First-principles data

Q: What does r2SCAN+SOC give for a (101) slab of tetragonal CuAl2Se4 (space group I-42m, no. 121) (9.5 Å film) (remark: doubtful: it includes the strain energy of another functional's geometry)?
A: The surface energy is 0.63 J/m2.

Q: What does HSE06 hybrid DFT give for the neutral V_Ta defect in trigonal TaMoC2 (space group P-3m1, no. 164) (36-atom cell)?
A: The density of states within about 0.4 eV of the Fermi level is 0.391 states/eV per atom.

Task: estimate the AM05 result for a neutral H interstitial in CuRhF6 (space group R-3) (32-atom cell).
Answer: net spin moment of the cell 7 μB and largest spin moment on one atom 0.664 μB

Task: estimate the PET-MAD-S 1.6 (machine-learned potential) result for the neutral V_Al defect in tetragonal TiAlN2 (space group I-42d, no. 122) (32-atom cell, from the pure elements).
Answer: formation energy 1.47 eV

Q: What does HSE06 hybrid DFT give for a (110) slab of monoclinic BaPdO3 (space group C2/m, no. 12) (9.7 Å film)?
A: The surface energy is 0.45 J/m2.

Task: estimate the r2SCAN+rVV10 result for the Sc_Cu defect in cubic CuBC4N4 (space group P-43m, no. 215) (1 in 4).
Answer: net spin moment of the cell 2 μB and largest spin moment on one atom 0.538 μB

Q: What does r2SCAN meta-GGA give for tetragonal Cs4SnPb3Br12 (space group I4/m, no. 87)?
A: The volume is 40.4 Å³/atom.

Q: What does mBEEF give for the neutral V_Ru defect in cubic Y2RuNi (space group Fm-3m, no. 225) (32-atom cell)?
A: The density of states within about 0.4 eV of the Fermi level is 0.585 states/eV per atom.

Q: What does PBEsol+SOC give for the Sn_Sb defect in hexagonal ordered TiP0.5Sb0.5 (space group P63/mmc, no. 194) (1 in 8)?
A: The density of states within about 0.4 eV of the Fermi level is 0.537 states/eV per atom.

Q: What does r2SCAN-L give for a (111) slab of ceria (CeO2) (space group Fm-3m, no. 225) (12.5 Å film)?
A: The ionization potential is 6.26 eV.
When CeO2 (Fm-3m) is measured, the ionisation energy is 7.7 eV (film, (111) face, photoelectron spectroscopy).

Q: What does mBEEF give for a (010) slab of monoclinic La2AgSi (space group P21/m, no. 11) (4.4 Å film)?
A: The work function is 2.58 eV.

Q: What does r2SCAN meta-GGA give for a (110) slab of tetragonal Ti3Cu2Ga (space group P4/mmm, no. 123) (5.9 Å film)?
A: The calculated band gap is 0.00 eV.

Q: What does B1WC give for a neutral As-on-Sb antisite (next to 1 Al and 3 Ga) in GaAlAsSb (space group R3m) (32-atom cell)?
A: The calculated widest gap near the Fermi level is 0.581 eV and the calculated gap between filled and empty levels is 0.581 eV.

Q: What does rev-vdW-DF2 give for Se substituting for Br in demicheleite-(Br) (BiSBr) (space group Pnma) (1 in 8)?
A: The net spin moment of the cell is 0.998 μB and the largest spin moment on one atom is 0.419 μB.

Task: estimate the HSE06 hybrid DFT result for the (001) surface of BaAuGa2 (space group Cmcm) (3.6 Å film).
Answer: calculated band gap 0.00 eV

Q: What does r2SCAN meta-GGA give for a (100) slab of tetragonal SrIr2SnSb (space group P4/nmm, no. 129) (6.6 Å film)?
A: The mean distance to the nearest neighbour is 2.732 Å, the distance between the film's outermost nuclei is 4.743 Å and the shortest distance between two atoms is 2.525 Å.

Q: What does r2SCAN+D3(BJ) give for a 2D sheet of monoclinic MoVSe4 (space group Pm, no. 6) (1 layer)?
A: The density of states within about 0.2 eV of the Fermi level is 0.591 states/eV per atom.

Q: What does HSE06 hybrid DFT give for the Pt_Au defect in tetragonal La2AuGe (space group P4/mmm, no. 123) (1 in 8)?
A: The density of states within about 0.4 eV of the Fermi level is 0.626 states/eV per atom.

Task: estimate the r2SCAN+SOC result for hexagonal ZrNbRuC (space group P-6m2, no. 187).
Answer: density of states within about 0.4 eV of the Fermi level 0.599 states/eV per atom

Q: What does DFT (PBEsol) give for SnSi3O8 (space group Immm)?
A: The formation energy is -2.44 eV/atom.

Task: estimate the r2SCAN meta-GGA result for the Tl_In defect (site 1 of 2) in monoclinic InVO4 (space group C2/m, no. 12) (1 in 4).
Answer: calculated widest gap near the Fermi level 2.977 eV and calculated gap between filled and empty levels 2.977 eV

Q: What does DFT (PBEsol) give for Cd2Si2AsP3 (space group C2)?
A: The volume is 21.5 Å³/atom.

Q: What does r2SCAN meta-GGA give for the (001) surface of CeSb (space group Fm-3m) (6.3 Å film)?
A: The work function is 3.75 eV.

Q: What does AM05 give for orthorhombic HfNbZr2Ti4As4 (space group Amm2, no. 38) (remark: doubtful: it includes the strain energy of another functional's geometry)?
A: The formation energy is -0.94 eV/atom.

Task: estimate the LDA+U result for a sheet of MnS2O6F2 (space group P-3) (2 layers).
Answer: largest spin moment on one atom 4.642 μB and hole mass (harmonic mean over directions) 1.874 m_e

Q: What does DFT-LDA give for the neutral Si_Ge defect (site 3 of 3) in orthorhombic ordered Ge0.75Si0.25 (space group Pmc21, no. 26) (32-atom cell, Ge-rich) (remark: doubtful: it includes the strain energy of another functional's geometry)?
A: The formation energy is -0.07 eV.

Q: What does r2SCAN meta-GGA give for monoclinic Co3C2Se2O10 (space group C2/m, no. 12)?
A: The largest spin moment on one atom is 2.649 μB.

Q: What does BLYP+D3(BJ)-ATM give for In substituting for Ge in Ge3P4 (space group P-43m) (1 in 24)?
A: The substitution energy is 0.49 eV.

Q: What does TASK give for a sheet of Ge2SSe (space group P21/c) (2 layers)?
A: The electron affinity is 2.96 eV.

Task: estimate the r2SCAN meta-GGA result for hexagonal CrIr3 (space group P63/mmc, no. 194).
Answer: density of states within about 0.4 eV of the Fermi level 0.732 states/eV per atom, spin polarisation near the Fermi level 36.40 %, shear modulus (Hill average) 175.0 GPa, Young's modulus (Hill average) 441.9 GPa, elastic constant C11 602.0 GPa and elastic constant C12 182.8 GPa

Q: What does r2SCAN meta-GGA give for the Ge_Al defect in purple plague (AuAl2) (1 in 16)?
A: The substitution energy is 0.97 eV.

Task: estimate the r2SCAN+SOC result for the (001) surface of Rh8Ni (space group I4/mmm) (5.6 Å film).
Answer: calculated band gap 0.00 eV